Q: What does PET-OMAD-S (machine-learned potential) give for ordered Sn₀.₁₈₇₅Ge₀.₅₆₂₅Si₀.₂₅ (P3m1)?
A: The heat of formation is 0.07 eV per atom.

Q: What does PET-OMat-S (machine-learned potential) give for ordered Hf₀.₆Zr₀.₄N (R3̄m)?
A: The heat of formation is -1.82 eV per atom.

Task: estimate the LDA result for Fe2NiSe3 (P21/m) (remark: doubtful: it includes the strain energy of another functional's geometry).
Answer: heat of formation -0.19 eV per atom

Q: What does PBE+D3(BJ) give for P₄Sr₃ (Fdd2) (remark: doubtful: it includes the strain energy of another functional's geometry)?
A: The heat of formation is -1.01 eV per atom.

Task: estimate the PBEsol result for GeSiW (I4mm).
Answer: heat of formation -0.22 eV per atom

Task: estimate the PBEsol result for AgO₃Sb (R3̄c) (remark: doubtful: it includes the strain energy of another functional's geometry).
Answer: heat of formation -0.92 eV per atom

Task: estimate the LDA result for In3Ga3Se4Te2 (Cm) (remark: doubtful: it includes the strain energy of another functional's geometry).
Answer: heat of formation -0.45 eV per atom

Q: What does PBE give for GaO₃Sc (R3̄)?
A: The heat of formation is -2.66 eV per atom.

Task: estimate the PBEsol result for delta-NW (P6̄m2).
Answer: heat of formation -0.30 eV per atom
As measured, NW (P-6m2) has a formation enthalpy of -24.5 kJ/mol, or -0.127 eV/atom (δ, WC-type, 298 K).

Q: What does PBEsol+D3(BJ) give for InAlAsSb (Pm) (remark: doubtful: it includes the strain energy of another functional's geometry)?
A: The heat of formation is -0.06 eV per atom.

Q: What does MACE-MPA-0 (machine-learned potential) give for ordered Mg₀.₂Zn₀.₈O (Cm)?
A: The heat of formation is -1.81 eV per atom.

Q: What does r2SCAN give for Ca₃La₃Pb₂ (R3̄m)?
A: The heat of formation is -0.45 eV per atom.

Task: estimate the PBEsol result for Al₂CoNi (Pmma).
Answer: heat of formation -0.64 eV per atom

Q: What does vdW-DF-cx give for B20 CoGe (P213)?
A: The heat of formation is -0.21 eV per atom.

Q: What does PET-OMAD-S+D3(BJ) (machine-learned potential) give for MoSeTe (Pmma)?
A: The heat of formation is -0.47 eV per atom.

Q: What does PBEsol give for ordered TaAs₀.₇₅P₀.₂₅ (C2)?
A: The heat of formation is -0.70 eV per atom.

Q: What does PBEsol give for ordered Rb₁.₅K₀.₅HgO₂ (Amm2)?
A: The heat of formation is -1.08 eV per atom.

Task: estimate the MACE-MPA-0 (machine-learned potential) result for LiCuIn4 (I422).
Answer: heat of formation -0.07 eV per atom

Q: What does r²SCAN+rVV10 give for ordered TaW₀.₅Mo₀.₅Si₄ (Cmm2) (remark: doubtful: it includes the strain energy of another functional's geometry)?
A: The heat of formation is -0.40 eV per atom.

Q: What does PBE give for ordered Al₀.₅Ga₀.₅P (Cm) (remark: doubtful: it includes the strain energy of another functional's geometry)?
A: The heat of formation is -0.51 eV per atom.

Q: What does PBEsol give for FeB-type PtY?
A: The heat of formation is -1.22 eV per atom.
Measurements on PtY (Pnma) find a formation enthalpy of -208 kJ/mol (powder, direct synthesis calorimetry at 1473 K).

Q: What does PBEsol give for Br₃CsSc (Pm3̄m)?
A: The heat of formation is -1.77 eV per atom.

Task: estimate the SevenNet-0 (machine-learned potential) result for CdO₄SnZn (Imma).
Answer: heat of formation -1.41 eV per atom

Q: What does PBE give for tetragonal As₂BaFe₂ (remark: doubtful)?
A: The heat of formation is -0.56 eV per atom.

Task: estimate the LDA result for α-cristobalite GeO₂ (P4₁2₁2) (remark: doubtful: it includes the strain energy of another functional's geometry).
Answer: heat of formation -1.83 eV per atom
In experiments on GeO2 (hexagonal, P3121), the formation enthalpy is -552.3 kJ/mol (298 K).

Q: What does PBEsol give for InPN2O (Cm)?
A: The heat of formation is -0.62 eV per atom.

Q: What does LDA give for a sheet of Al₂CuS₄ (R3m) (number of layers: 1) (remark: doubtful: it includes the strain energy of another functional's geometry)?
A: The heat of formation is -0.81 eV per atom.

Task: estimate the PBE+D3(BJ) result for a sheet of Pt₃Se₈V (P3̄m1) (number of layers: 1).
Answer: heat of formation -0.23 eV per atom

Task: estimate the PBEsol result for ordered CdSe₀.₅Te₀.₅ (P3m1) (remark: doubtful: it includes the strain energy of another functional's geometry).
Answer: heat of formation -0.45 eV per atom

Task: estimate the PBE result for α-MnTe (P63/mmc) (remark: not the ground state; doubtful).
Answer: heat of formation -0.09 eV per atom
Experiment gives it a formation enthalpy of -109 kJ/mol (at 298 K, from electromotive forces at 300–450 K).

Task: estimate the r²SCAN+D3(BJ) result for Hf₃SSe₂Te₃ (P3m1).
Answer: heat of formation -1.31 eV per atom

Q: What does MACE-MPA-0 (machine-learned potential) give for HfAuGa (P-6m2)?
A: The heat of formation is -0.52 eV per atom.